Computed values

## Ca2PtO4 [I4/mmm]
r²SCAN results
magnetic moment: 0.00 μB per atom

## LaPO4 [P21/c]
r²SCAN results
lattice thermal conductivity along the a axis at room temperature from the Boltzmann transport equation with r2SCAN: 4.23 W/(m·K)
lattice thermal conductivity along the b axis at room temperature (BTE, r2SCAN): 3.16 W/(m·K)
κL along c at room temperature (r2SCAN-BTE): 3.71 W/(m·K)
MFP below which phonons contribute 50% of κ_lat at room temperature (r²SCAN, BTE): 19.9 nm
isotopically pure average lattice thermal conductivity at room temperature (r2SCAN, BTE): 3.43 W/(m·K)
four-phonon contribution to the total scattering rate of heat-carrying phonons at room temperature (BTE, r2SCAN): 7.8 %
measured: thermal conductivity 3.61 W/(m K) (polycrystal, 298 K, from thermal diffusivity)

## RaMn2P2 [I4/mmm]
r²SCAN results
ΔHf: -1.00 eV/atom

## ZnHfN2 [Pna21]
r²SCAN results
shear modulus G: 51 GPa
elastic modulus (E): 137 GPa